Computed values

With rev-vdW-DF2, we obtain for VMo3Se6Te2 (space group #156) a N(E) within ~0.4 eV of E_F of 0.249 states/eV per atom, a spin polarization P close to the Fermi level of -10.88 % and a largest local magnetic moment (spin contribution) of 0.738 Bohr magnetons.

With GW (G₀W₀@r2SCAN), we obtain for GaAl3P4 (space group #25) a calculated energy gap of 2.48 eV.

Calculations on Fe5Hg (space group #65) with DFT-r2SCAN yield a V/N of 13.3 Å³ per atom.

With DFT-PBEsol, we obtain for SrPdP (space group P63/mmc) an enthalpy of formation of -1.03 eV/atom.

With DFT (LDA), we obtain for Cr2Ir2Co2GaSi (space group #115) a V/N of 12.1 Å³ per atom.

Calculations on Ba8Cu3Pd3Zn2 (space group #1) with HSEsol yield a calculated energy gap of 0.00 eV.

Calculations on LiLu2NbO6 (space group #14) ((010) in-plane biaxial strain of -1.6%) with HISS+SOC (remark: doubtful) yield a directional harmonic mean hole mass ⟨1/m_h*⟩⁻¹ of 2.734 m_e.

With DFT-r2SCAN, we obtain for HfRuRhIn (space group #131) a V/N of 16.5 Å³ per atom.

Calculations on Ag2IrBr6 (space group #148) with rVV10 yield a C33 of 30.08 GPa, a C44 of 8.49 GPa and a Poisson's ratio ν_H in the Hill approximation of 0.337.

Calculations on Rh2CoPb (space group I4/mmm) with AM05 (remark: doubtful: it includes the strain energy of another functional's geometry) yield an enthalpy of formation of 0.13 eV/atom.

Calculations on beta-GaS (space group #194) (external pressure of 2 GPa) with DD-PBE0 yield a calculated smallest valence-to-conduction band gap at the same k-point of 2.677 eV. Experiment gives GaS (P63/mmc) at ambient pressure a smallest direct gap of 2.92 eV (modulated reflectance at room temperature).

Calculations on Bi2Au2Sn (space group #156) with DFT (LDA) yield a N(E) within ~0.2 eV of E_F of 0.561 states/eV per atom.

With PET-MAD-S 1.6 (machine-learned potential), we obtain for LaRhGa4Si2 (space group P4/mmm) a Hill shear modulus of 45.97 GPa, a polycrystalline Young's modulus (Hill) of 118.8 GPa, a C11 of 154.4 GPa, a C12 of 62.00 GPa, a C13 of 69.25 GPa and a C33 of 146.9 GPa.

With DFT-HSE06, we obtain for Ru7Al3 (space group #12) a N(E) within ~0.2 eV of E_F of 0.347 states/eV per atom.

With DFT-HSE06, we obtain for Cr4Ge2CN (space group #164) (AFM, alternating (11-20) planes) a calculated energy gap of 0.00 eV.

Calculations on Lu4ZrAg5 (space group #123) with HISS yield a N(E) within ~0.2 eV of E_F of 0.582 states/eV per atom.